{"compound": "Sc2TaNbO8", "space_group": "C222", "method": "r²SCAN", "mean atomic volume [Å³ per atom]": 13.2}
{"compound": "Pb2SnS2Te", "space_group": "C2", "method": "GGA-PBE", "mean atomic volume [Å³ per atom]": 29.7}
{"compound": "FePt2Ni", "space_group": "Pmmm", "method": "EAM (force field)", "mean atomic volume [Å³ per atom]": 12.7}
{"compound": "Zr3WRu2Si3", "space_group": "Amm2", "method": "GGA-PBE", "mean atomic volume [Å³ per atom]": 16.3}
{"compound": "Ba2ZrSnO6", "space_group": "P4/mmm", "method": "MACE-MPA-0+D3(BJ) (machine-learned potential)", "mean atomic volume [Å³ per atom]": 14.8}
{"compound": "Ag", "space_group": "R-3m", "experimental value": "Ag (Fm-3m): volume = 16.87 Å³/atom (diffraction)", "method": "r²SCAN", "mean atomic volume [Å³ per atom]": 17.4}
{"compound": "3R-MoSSe", "space_group": "R3m", "method": "PBE+D3(BJ)", "mean atomic volume [Å³ per atom]": 18.3}
{"compound": "ordered CsI0.25Br0.75", "space_group": "Pm-3m", "method": "PET-OMat-S (machine-learned potential)", "mean atomic volume [Å³ per atom]": 53.5}
{"compound": "Ba2TeS", "space_group": "P4/mmm", "method": "GGA-PBEsol", "mean atomic volume [Å³ per atom]": 37.2}
{"compound": "Cd3Se2Te", "space_group": "Cmc2_1", "method": "PET-OMAD-S (machine-learned potential)", "mean atomic volume [Å³ per atom]": 30.1}
{"compound": "Cs2RbGa9", "space_group": "I-4m2", "method": "GGA-PBE", "mean atomic volume [Å³ per atom]": 27.1}
{"compound": "ordered ZrSe1.25S0.75", "space_group": "P1", "method": "GFN1-xTB (tight binding)", "mean atomic volume [Å³ per atom]": 22.2}
{"compound": "ordered CaHf0.75Zr0.25Te3", "space_group": "P-1", "method": "PET-MAD-S 1.6 (machine-learned potential)", "mean atomic volume [Å³ per atom]": 31.1}
{"compound": "Ba3In2O6", "space_group": "I4/mmm", "experimental value": "volume = 17.33 Å³/atom (diffraction)", "method": "GGA-PBEsol", "mean atomic volume [Å³ per atom]": 17.1}
{"compound": "bcc Fe", "space_group": "Im-3m", "experimental value": "volume = 11.77 Å³/atom (300 K, diffraction)", "method": "GGA-PBEsol", "mean atomic volume [Å³ per atom]": 10.8}
{"compound": "Na3BS3", "space_group": "C2/c", "experimental value": "volume = 20.90 Å³/atom (diffraction)", "method": "GGA-PBEsol", "mean atomic volume [Å³ per atom]": 20.3}